Calculated properties

When high-temperature trivanadium pentoxide (-1% isotropic strain within the (001) plane) is calculated with DFT (PBEsol), the mean atomic volume is 10 A^3/atom. As measured, unstrained V3O5 (C2/c) has a volume of 10.17 Å³/atom (diffraction).

When BaPbZr2O6 (space group Pmm2) is calculated with MACE-MPA-0 (machine-learned potential), the mean atomic volume is 15 A^3/atom.

We ran DFT (PBEsol) on BaTiO3 (barium titanate) (space group Amm2) and found that its relative permittivity ε_r (electronic contribution, averaged over directions) is 5.568 and its polarization-averaged long-wavelength refractive index is 2.360. As measured, BaTiO3 (Amm2) has a refractive index of 2.395 (orthorhombic, at 589 nm, least principal value). As measured, BaTiO3 (P4mm) has an electronic permittivity of 5.76 (square of refractive index).

When TiSnNbS6 (space group P3m1) (uniaxial strain ε = -1% along [11-20]) is calculated with PBE+D3(BJ), the a-axis length is 3.456 Å, the cell length c is 17.09 Å, the mass per unit volume is 4.271 g/cm³, the ⟨d_NN⟩ is 2.479 Å, the min. Sn–1NN distance is 2.521 Å and the largest Sn–ligand distance in the first coordination shell is 2.532 Å.